monoclinic ordered Sr2AsCl0.5Br0.5 in P2/m, no. 10, +2% biaxial strain in the (100) plane; rev-vdW-DF2; strain energy 4.977 meV atom⁻¹; average in-plane stress (σxx + σyy)/2 (tensile > 0) 1.206 GPa
tetragonal NiAu3 in P4/mmm, no. 123, -3% biaxial strain in the (001) plane; MACE-MPA-0 (machine-learned potential); strain energy 6.899 meV atom⁻¹; average in-plane stress (σxx + σyy)/2 (tensile > 0) -2.708 GPa
zincblende MgTe, +2.4% uniaxial strain along [110]; LC-ωPBE; theoretical electronic band gap 7.7 eV [measured: unstrained MgTe (F-43m): band gap 3.67 eV (2 K)]
NbAg2Cu in P4/mmm, on the lattice of NbRu2Cu; DFT (LDA); largest atomic spin magnetic moment 0.000 Bohr magnetons
tetragonal K2FeGeTe4 in I-42m, no. 121, +1% uniaxial strain along [001]; SevenNet-l3i5+D3(BJ) (machine-learned potential); strain energy 0.329 meV atom⁻¹; stress along the uniaxial loading direction (positive for tension) 0.346 GPa
B4N3P in Cm, -1% biaxial strain in the (001) plane; GW (G0W0@r2SCAN); theoretical smallest valence-to-conduction band gap at the same k-point 2.139 eV
trigonal ordered In0.5Ga0.5Bi in P3m1, no. 156; DFT (PBEsol) (remark: without LO-TO splitting); highest phonon wavenumber at q = 0 (without LO–TO splitting) 174 cm⁻¹
tetragonal ordered Cs0.25K0.25Rb0.5NaTe in I4mm, no. 107; HLE16; electron effective mass m* 0.34 m0
cubic InCu4Sn in F-43m, no. 216; DFT (PBEsol); electronic density of states near the Fermi level (within about 0.2 eV) 0.234 states/eV per atom; orientationally averaged unscreened plasma frequency 6.215 eV; ρ × λ (directional average) 13.24 10⁻¹⁶ Ω m²
trigonal Mo6B2Ge in P312, no. 149; DFT (PBEsol); mean atomic volume 15 A^3/atom
tetragonal Zr2AgSi in P4/mmm, no. 123, on the lattice of Zr2AgAl; hybrid DFT (HSE06); electronic density of states near the Fermi level (within about 0.2 eV) 0.689 states/eV per atom; Fermi-surface average of vF 4.055 10⁵ m/s
tetragonal Ir2ZnAl in P4/mmm, no. 123; DFT (r2SCAN); unit cell dimension a 2.989 angstrom; c-axis length 6.014 angstrom; volumetric mass density 14.73 g/cm3; mean distance to the closest neighbouring atom 2.585 angstrom
CdI2-type HfS2, +3% uniaxial strain along [1-100]; QSGW; theoretical smallest valence-to-conduction band gap at the same k-point 3.152 eV
rhombohedral LaAlGa2O6 in R-3, no. 148; DFT (r2SCAN); static dielectric constant ε0 15
trigonal ordered AlAs0.25P0.75 in P3m1, no. 156; WC; electron effective mass m* 0.33 m0
monoclinic NbVMoO8 in Cm, no. 8; PBEsol+U (remark: doubtful: it includes the strain energy of another functional's geometry); ΔE_mix vs. Cm V2MoO8 and Cm Nb2MoO8 7.998 meV atom⁻¹
rhombohedral ordered AlP0.5Sb0.5 in R3m, no. 160, at 2 GPa; PBEsol on HSE06 bands with spin–orbit coupling; isotropically averaged electron mobility μe at 300 K 370.6 cm²/(V s); electron mobility (⊥ c, 300 K) 389.5 cm²/(V s); electron mobility μe in the c direction at 300 K 332.9 cm²/(V s)
Na2PdH4 in I4/mmm; DFT (PBEsol); mean atomic volume 13 A^3/atom
tetragonal KCo2P2 in I4/mmm, no. 139; DFT (PBEsol); electronic density of states near the Fermi level (within about 0.2 eV) 0.461 states/eV per atom
LaTaPO in P4/nmm; hybrid DFT (HSE06); electronic density of states near the Fermi level (within about 0.2 eV) 0.309 states/eV per atom
monoclinic ordered Mg0.25Zn0.25Cd0.5S0.5Se0.5 in Pm, no. 6; DFT (PBEsol); electron effective mass m* 0.13 m0
tetragonal LaZn4 in I4/mmm, no. 139; hybrid DFT (HSE06); electronic density of states near the Fermi level (within about 0.2 eV) 0.261 states/eV per atom
tetragonal HfZr2Cu in P4/mmm, no. 123, on the lattice of HfZr2Ag; DFT (r2SCAN); electronic density of states near the Fermi level (within about 0.2 eV) 0.787 states/eV per atom; Fermi-surface average of vF 2.563 10⁵ m/s; ρ × λ (directional average) 25.76 10⁻¹⁶ Ω m²; in-plane ρλ product 22.55 10⁻¹⁶ Ω m²
stannite Cu2ZnSiTe4 in I-42m, no. 121; DFT (r2SCAN); lowest zone-centre optic mode frequency (negative when imaginary) 56.93 cm⁻¹; lattice thermal conductivity at 300 K, averaged over x, y and z 8.977 W/(m·K); lattice thermal conductivity κ⊥ (normal to c) at 300 K 9.460 W/(m·K); κph ∥ c at 300 K 8.012 W/(m·K); mean phonon thermal conductivity κph at 300 K, excluding phonon-isotope scattering 9.241 W/(m·K)